DFT results

## Nb2PdS3Se3 (space group Cm), free-standing 2D crystal, layer count 1
r²SCAN+D3(BJ) results
near-Fermi-level density of states (DOS, window half-width ≈ 0.2 eV): 0.155 states/eV per atom

## ZrHf5 (space group P-6m2)
DFT (PBEsol) results
minimum optical phonon frequency ω_min at the Γ point (imaginary modes negative): 35.64 cm-1

## Al2Au (space group I4/mcm)
PBE+D3 results
near-Fermi-level density of states (DOS, window half-width ≈ 0.4 eV): 0.335 states/eV per atom

## ordered Mg0.5Cd0.25Zn0.25O (11-20) surface (space group P3m1), 8.4 Å slab
HSE06 hybrid DFT results
E_vac − E_CBM: 3.69 eV

## PtAs2 (space group P-3m1)
MACE-MPA-0 (machine-learned potential) results
remark: doubtful: it relaxed to a cell whose proportions differ from the given one's by over 8%
average volume per atom: 19.5 A^3/atom
experimental value: PtAs2 (Pa-3): volume 17.70 Å³/atom (diffraction)

## FeCo (11-20) surface (space group P-6m2), 4.8 Å slab
DFT (PBE) results
remark: doubtful: it includes the strain energy of another functional's geometry
specific surface energy: 2.86 J m⁻²

## Al4Bi2O9 (space group Pbam), neutral aluminum monovacancy (VAl) (6-fold site), 30 atoms per supercell
DFT (PBEsol) results
remark: doubtful: the moment doesn't fit the electron count, so bands are partly filled on this k-mesh
total magnetic moment per cell: 2.692 Bohr magnetons
largest atomic spin magnetic moment: 0.444 Bohr magnetons

## spinel MoNa2O4, substitutional tantalum on the molybdenum site (TaMo), 1 out of 4
optB88-vdW results
total magnetic moment per cell: 1 Bohr magnetons
largest atomic spin magnetic moment: 0.210 Bohr magnetons

## GeSi2N4 (space group Pm), substitutional aluminum on the silicon site (AlSi) (site 1 of 4), 1 out of 8
DFT (PBEsol) results
energy of substitution: 1.50 eV

## Al3Cu2Ir (100) surface (space group Cmmm), 8.4 Å slab
r2SCAN meta-GGA results
workfunction: 4.67 eV

## HfZr7C8 (space group C2/m)
DFT (PBE) results
remark: doubtful: it includes the strain energy of another functional's geometry
ΔEf: -0.93 eV/atom

## ordered Hf0.25Zr0.25Ti0.5SiGe (space group P2)
r2SCAN meta-GGA results
average volume per atom: 16.0 A^3/atom

## ordered Cd0.25Hg0.25Zn0.5S (11-20) surface (space group P3m1), 9.8 Å slab
DFT (PBEsol) results
specific surface energy: 0.31 J m⁻²

## NiFe2Ru (space group P4/mmm)
SevenNet-0 (machine-learned potential) results
average volume per atom: 12.5 A^3/atom

## MoBaS3 (10-10) surface (space group P63/mmc), 5.8 Å slab
DFT (PBEsol) results
specific surface energy: 0.32 J m⁻²

## ordered ZrSSe0.5Te0.5 (space group Pm), free-standing 2D crystal, 2-layer
PBE+D3(BJ) results
cleavage energy Ecl: 0.45 J m⁻²